rigid-ion Morse (force field) gives gamma-dicalcium silicate [Pnma] (biaxially strained by -2% in the (100) plane) a cell volume per atom of 13.6 Å³/atom. Experiment gives unstrained Ca2SiO4 (Pnma) a volume of 13.72 Å³/atom (diffraction).
r²SCAN gives Al3Hf2C4 [P6_3/mmc] (shear strain of +1.8% between the [0001] and [1-100] directions) a mean nearest-neighbor separation of 2.091 Å, a shortest bond length from Al to its first coordination sphere of 1.919 Å and a first-shell Al bond distance (max.) of 2.050 Å.